r²SCAN predicts that RaGa2GeS6 [P1] has a calculated least direct gap with spin-orbit coupling of 3.22 eV.
r2SCAN+rVV10 gives C7H19Cl2N3OPtS [Cc] a calculated least direct gap with spin-orbit coupling of 3.12 eV.
r²SCAN predicts that Hf2TiPt4Sb4 [I-42m] has a calculated least direct gap with spin-orbit coupling of 1.19 eV.
r²SCAN predicts that Na2SnH2F8 [C2/m] has a calculated least direct gap with spin-orbit coupling of 6.37 eV.
In the lab, AgInW2O8 (P2/c) shows a band gap of 3.12 eV (nanostructure, UV-vis diffuse reflectance). r²SCAN gives AgInW2O8 [C2/c] a calculated least direct gap with spin-orbit coupling of 2.21 eV.
r²SCAN gives Na2HfSi4O11 [C2/c] a calculated least direct gap with spin-orbit coupling of 5.42 eV.
Measurements on PbCu2GeS4 (P31) find a smallest direct gap of 1.78 eV (powder, diffuse reflectance). r²SCAN predicts that PbCu2GeS4 [I-42m] has a calculated least direct gap with spin-orbit coupling of 1.18 eV.
r²SCAN predicts that BaGaTaO5 [C2/c] has a calculated least direct gap with spin-orbit coupling of 4.01 eV.